DFT results

C$_{15}$H$_{15}$FN$_2$OS (Cc, #9); r2SCAN+rVV10; nearest neighbours (C–S): 1.73 Å
NaTl$_2$TiCl$_6$ (P$\bar{1}$, #2); r2SCAN+U+rVV10; mean spins with what they induce (Ti): 1 μB
Sc$_5$Zn$_4$In (P4/mmm, #123); r²SCAN; volume: 19.2 Å³ per atom
Cs$_2$PaI$_4$Br$_2$ (C2/m, #12); r2SCAN+rVV10 shifted to the HSE06 gap; refractive index at long wavelengths: 1.83; electronic permittivity: 3.37; refractive index at 589 nm: 1.87; birefringence at long wavelengths: 0.043; birefringence at 589 nm: 0.051; Abbe number: 32
Cs2LiVS4 (Fddd); r²SCAN; r2SCAN gap without the coupling: 1.85 eV
Sc$_5$Pb$_3$ (P6$_3$/mcm, #193); r²SCAN; resistivity times mean free path along worst axis: 48.0 ×10⁻¹⁶ Ω m²; spin polarisation of current: 36 %
ErZrSb (I4/mmm); r²SCAN; mean Bader basin volume (Er): 18.5 Å³; mean Bader basin volume (Zr): 20.1 Å³; mean Bader basin volume (Sb): 35.8 Å³
AgHg$_2$AsO$_4$ (Pbam, #55); r²SCAN; mean Bader basin volume (Ag): 19.7 Å³; mean Bader basin volume (Hg): 22.9 Å³; mean Bader basin volume (As): 7.9 Å³; mean Bader basin volume (O): 14.9 Å³
La2Mg4NiRu (Amm2); r²SCAN; mean Bader charge (La): 0.99 e; mean Bader charge (Mg): 0.99 e; mean Bader charge (Ni): -2.66 e; mean Bader charge (Ru): -3.27 e
YbZn$_{13}$ (Fm$\bar{3}$c, #226); r²SCAN; shear modulus: 50.2 GPa; Young's modulus: 127 GPa; Poisson ratio: 0.26; density: 7.88 g/cm³; hydrostatic bulk modulus: 89.5 GPa; universal anisotropy index: 0.35
C$_6$H$_8$CdCl$_2$N$_2$ (P2$_1$/m, #11); r2SCAN+rVV10; shear modulus: 6.2 GPa; Young's modulus: 16.6 GPa; Poisson ratio: 0.34; density: 2.24 g/cm³; hydrostatic bulk modulus: 15.6 GPa; universal anisotropy index: 2.6
HfZn$_3$ (Cmcm, #63); r²SCAN; nearest neighbours (Zn–Zn): 2.61 Å; nearest neighbours (Hf–Zn): 2.79 Å
Cu$_2$InSnS$_4$ (I$\bar{4}$2m, #121); r²SCAN; quadrupole coupling size (S): 9.31 MHz; highest NQR line (S): 5.00 MHz
C$_{12}$H$_8$Br$_2$GeN$_2$ (C2/c, #15); r2SCAN+rVV10; nearest neighbours (H–C): 1.08 Å; nearest neighbours (N–C): 1.33 Å; nearest neighbours (C–C): 1.36 Å; nearest neighbours (N–Ge): 2.10 Å; nearest neighbours (Ge–Br): 2.75 Å
EuFe4P12 (Im-3); r²SCAN; plasma frequency: 1.38 eV; rms Fermi velocity: 2.22 ×10⁵ m/s; resistivity times mean free path: 65.8 ×10⁻¹⁶ Ω m²; spin polarisation of current: 0.0 %
alpha-MoB2 (P6/mmm); r²SCAN; interband ε2 (3 eV): 9.9; interband ε2 (5 eV): 6.7
C$_{14}$H$_{18}$Br$_2$N$_2$S$_2$ (P$\bar{1}$, #2); r2SCAN+rVV10; electron effective mass: 2.00 electron masses
Y$_2$Ge$_2$O$_7$ (P$\bar{1}$, #2); r²SCAN; volume: 12.8 Å³ per atom; vs lab value: Y2Ge2O7 (P41212): volume 13.02 Å³/atom (diffraction)
Sr$_3$Pt$_4$Zn$_7$ (C2/m, #12); r²SCAN; elastic constant (C44): 30.4 GPa; elastic constant (C55): 19.0 GPa; elastic constant (C66): 25.0 GPa; elastic constant (C15): -3.0 GPa; elastic constant (C25): 4.0 GPa; elastic constant (C35): 8.8 GPa
In3Sn (Fm-3m); r²SCAN; formation energy: 0.07 eV per atom
Ti$_8$PtAu$_3$ (P4/mmm, #123); r²SCAN; states at Fermi level with spin-orbit coupling: 0.42 per eV per atom
Ti$_5$Ge$_3$ (I4/mcm, #140); r²SCAN; mean Bader charge (Ti): 1.03 e; mean Bader charge (Ge): -1.71 e
Zr$_{11}$Fe$_4$Zn$_9$ (Cmmm, #65); r²SCAN; mean Bader basin volume (Zr): 16.1 Å³; mean Bader basin volume (Fe): 17.7 Å³; mean Bader basin volume (Zn): 19.5 Å³
SrY$_2$Se$_3$ (Immm, #71); r2SCAN+rVV10; interband ε2 (3 eV): 0.92; interband ε2 (5 eV): 6.8
Tl$_2$TaBr$_4$Cl$_2$ (C2/m, #12); r2SCAN+rVV10; electron mass (along [10−1]): 3.1 m_e; electron mass (at 25° from the normal to the ab plane): 6.1 m_e; electron mass (along b): 8.6 m_e
Sr2MnTiO6 (P4/mmm); r2SCAN+U; volume: 11.5 Å³ per atom
KAu$_3$SeS (P3m1, #156); r²SCAN; r2SCAN gap without the coupling: 1.40 eV
Rb$_2$Pm$_2$HfSe$_6$ (C2/m, #12); r2SCAN+rVV10; electron effective mass: 0.67 electron masses
Cs$_2$MnZrS$_4$ (Fddd, #70); r2SCAN+rVV10; magnetic moment: 0.00 μB per atom
ScZrS$_3$ (P$\bar{6}$c2, #188); r²SCAN; reflectance (450 nm): 26 %; reflectance (550 nm): 23 %; reflectance (633 nm): 19 %; reflectance (650 nm): 18 %
LaPdCuSb$_2$ (P4/nmm, #129); r²SCAN; width of hyperbolic range: 0.00 eV; mean interband ε2 from 800 to 2500 nm: 30
Rb$_3$KCd$_2$H$_8$ (P$\bar{3}$m1, #164); r2SCAN shifted to the HSE06 gap; refractive index at 589 nm (across c): 1.74; refractive index at 589 nm (along c): 1.75